DFT results

ZrPbLi2Se4 in Pmm2, #25, P = 2 GPa; DFT (PBEsol); V/N: 21.7 Å3/atom
Nb2SrSnO6 in P4/mmm, #123; DFT (PBE); V/N: 13.4 Å3/atom
SnZrO4 in Pc, #7; DFT (PBE); V/N: 12.2 Å3/atom
TiTa5C3N3 in Imm2, #44; DFT (PBEsol); V/N: 11.5 Å3/atom
BiSb3Se3Te3 in R3m, at 6 GPa; DFT-LDA; V/N: 26.2 Å3/atom
Ni3CoGe4 in Pm, #6, -3% strain applied along the [001] axis; PET-OMat-S (machine-learned potential); V/N: 13.4 Å3/atom
B2 AlPd, P = 5 GPa; PET-OMAD-S (machine-learned potential); V/N: 13.7 Å3/atom
Mn3SrBa2O9 in P63/mmc, #194; PBE+U; V/N: 12.5 Å3/atom
HZO (HfZrO4) in Pmmn, #59, -1% strain applied along the [100] axis; SevenNet-0 (machine-learned potential); V/N: 11.5 Å3/atom
BiAu2SbTe4 in Cc, #9; DFT (PBE); V/N: 31.3 Å3/atom
NbZrPbBaO6 in P4mm, #99, P = 5 GPa; DFT (PBEsol); V/N: 13.5 Å3/atom
TiLa2MgO6 in R-3, #148; DFT (PBE); V/N: 12.4 Å3/atom; vs measured: TiLa2MgO6 (P21/c): volume = 12.10 Å³/atom (diffraction)
HfZr2TiO8 in I-4, +3% biaxial strain in the (001) plane; MACE-MPA-0+D3(BJ) (machine-learned potential); V/N: 11.7 Å3/atom
TiZrSr2O6 in Pmna, #53; DFT (PBE); V/N: 13.2 Å3/atom
Al3CuCoRu in Amm2, #38, -1.2% strain applied along the [100] axis; DFT (PBE); V/N: 12.9 Å3/atom
rock-salt LaSb in Fm-3m, +1% biaxial strain in the (001) plane; PET-OMat-S (machine-learned potential); V/N: 35.7 Å3/atom; vs measured: unstrained LaSb (Fm-3m): volume = 34.17 Å³/atom (diffraction)
TaSi4C5 in P3m1, #156, biaxially strained by -0.75% in the (0001) plane; GFN1-xTB (tight binding); V/N: 11.7 Å3/atom
Al3As2Sb in Pm, #6; DFT (PBE); V/N: 25.6 Å3/atom
HfTa2C2Si in P3m1; PET-OMat-S (machine-learned potential); V/N: 13.6 Å3/atom
NbWO4 in P21/c, #14; DFT (PBE); V/N: 11.6 Å3/atom
Zr2Pb3O7 in I4/mmm, #139, P = 6 GPa; MACE-MPA-0 (machine-learned potential); V/N: 15.0 Å3/atom
GeScSbS4 in R3m, #160; DFT-LDA; V/N: 20.5 Å3/atom
BaNCTeCl in P21/m, #11, biaxially strained by -1.2% in the (100) plane; PET-OMat-S (machine-learned potential); V/N: 27.9 Å3/atom
C15 ZrV2 in Fd-3m; r2SCAN meta-GGA; V/N: 16.4 Å3/atom; vs measured: volume = 17.09 Å³/atom (diffraction)
AlGaAs2 in P-4m2, #115; DFT (PBEsol); V/N: 22.8 Å3/atom
FeZr6Te2 in P-62m, #189, +1.5% strain applied along the [1-100] axis; PET-OMat-S (machine-learned potential); V/N: 21.4 Å3/atom
SiGe in Pnma, #62, +2% strain applied along the [010] axis; GFN1-xTB (tight binding); V/N: 23.3 Å3/atom
AgY6Ca in P-6m2, #187; DFT (PBE); V/N: 31.0 Å3/atom
Ni4SiGe3 in Pm, #6; DFT (PBE); V/N: 13.5 Å3/atom
AlGa5In2N8 in Cm, #8, biaxially strained by +1.5% in the (100) plane; PET-OMat-S+D3(BJ) (machine-learned potential); V/N: 12.6 Å3/atom
manganese phosphorus triselenide (MnPSe3) in R-3, #148; rev-vdW-DF2 (remark: not the ground state); V/N: 22.6 Å3/atom
Zr3TiO8 in P-4m2, #115; MACE-MPA-0 (machine-learned potential); V/N: 11.4 Å3/atom